First-principles data

CuAl3P2S2 (space group P-4m2), on the lattice of CuAl3P2Se2 by r²SCAN => shear modulus (Hill average) 41.93 GPa, Young's modulus (Hill average) 102.3 GPa, elastic constant C11 131.8 GPa, elastic constant C12 15.77 GPa, elastic constant C13 39.43 GPa
Ni2MnSb (space group Pm-3m) by PET-OMat-S (machine-learned potential) => formation energy -0.01 eV/atom
Ga2Ti6O (space group Fm-3m, #225) by GGA-PBEsol => lowest optical phonon at the zone centre (negative if imaginary) 153.7 cm⁻¹
tellurium tetraiodide (TeI4) (space group I41/amd, #141), (001) in-plane biaxial strain of -2.4% by HSE06+D3 (remark: doubtful: the step to a band edge, which was taken from another method's bands, may not hold here) => calculated smallest direct gap 2.433 eV
ZrTi2C (space group P63/mmc, #194), with the lattice vectors of Ti2AlC by HSE => calculated band gap 0.00 eV
SnPbGa2Rb2 (space group P4mm, #99) by HSE (remark: doubtful: it includes the strain energy of another functional's geometry) => formation energy -0.17 eV/atom
SnTi2Ca2O8 (space group C2/m, #12), under uniaxial strain of +3% in the [001] direction, other dimensions fixed by HSE06+BSE => binding energy of the lowest direct exciton 1.042 eV, energy of the lowest bright exciton 3.807 eV, refractive index at 589 nm with excitons 2.152
In2Pd6Sc (space group P-62m, #189) by r2SCAN+rVV10 => calculated band gap 0.00 eV
ordered SnTiS1.5Te2.5 (space group P3m1, #156) by optB88-vdW => calculated band gap 0.00 eV
AuAg2Sb4 (space group C2/m, #12), (001) in-plane biaxial strain of +0.5% by r²SCAN => lattice constant a 7.851 Å, lattice constant b 4.580 Å, lattice constant c 10.05 Å, density 8.522 g/cm³, mean distance to the nearest neighbour 2.846 Å, shortest distance from Au to its first shell of neighbours 2.801 Å
BiPbRb (space group P63mc, #186) by N12 => lowest optical phonon at the zone centre (negative if imaginary) 22.04 cm⁻¹
NbAuGa (space group P-6m2) by AM05 => formation energy -0.22 eV/atom
C26H17I2NO4 (space group P-1, #2) by SevenNet-l3i5+D3(BJ) (machine-learned potential) (remark: without LO-TO splitting) => highest zone-center phonon frequency 3196 cm-1
TiO2 (space group P63/mmc), at 4 GPa by r2SCANh => calculated band gap 4.83 eV; vs expt.: TiO2 (anatase, I41/amd) at ambient pressure: band gap 3.14 eV (powder, single-beam photoacoustic spectroscopy)
HgCd5S3Te3 (space group Cm, #8) by r²SCAN => volume 30.1 Å³/atom
TlGaMn4 (space group Cmmm, #65) by SCAN => density of states within about 0.2 eV of the Fermi level 0.978 states/eV per atom